Task: estimate the mBEEF result for Y2Pt4ZnGa3 (P-4m2, #115).
Answer: R(589 nm) 62.48 %, n(589 nm) 1.851, k (589 nm) 3.407, n(193 nm) 1.449 and k (193 nm) 1.799

Task: estimate the r2SCAN-L result for FePt4Pd3 (I4/mmm, #139).
Answer: net magnetic moment μ 0.72 μB per atom

Q: What does PBEsol+DMFT give for TiAlN2 (P3m1, #156)?
A: The maximum long-time d-shell magnetic moment in the paramagnetic phase is 0.218 Bohr magnetons, the largest instantaneous d-electron local moment is 1.405 Bohr magnetons and the m*/m_band is 1.246.

Task: estimate the r2SCAN meta-GGA result for CaCu2O3 (Pmmn, #59) (+3% uniaxial strain along [100]).
Answer: a-axis length 4.196 angstrom, b lattice parameter 9.861 angstrom, c-axis length 3.561 angstrom, volumetric mass density 4.849 g/cm^3, avg. NN distance rNN 1.920 angstrom and shortest Cu–neighbor distance in the first coordination shell 1.847 angstrom
In the lab, CaCu2O3 (Pmmn) shows a = 9.946, b = 4.079, c = 3.46 Å (on the paper's own axes).

Q: What does rev-vdW-DF2 give for Ni2CuAuSe8 (C2/m)?
A: The average DOS within approximately ±0.4 eV of the Fermi level is 0.507 states/eV per atom.

Task: estimate the r2SCAN meta-GGA result for Rb2MnBr4 (I4/mmm, #139) (remark: not the ground state).
Answer: formation energy from the elements -1.80 eV/atom

Task: estimate the r2SCAN+D3(BJ) result for C2H9N11O8 (C2/c) (at 1 GPa).
Answer: cell volume per atom 8.6 Å3/atom
Measurements on C2H9N11O8 (C2/c) at ambient pressure find a volume of 9.33 Å³/atom (200 K, diffraction).

Task: estimate the OFR2 result for Co2Pt4AuCu (P4mm, #99) (+3% biaxial strain in the (110) plane).
Answer: net magnetic moment μ 0.61 μB per atom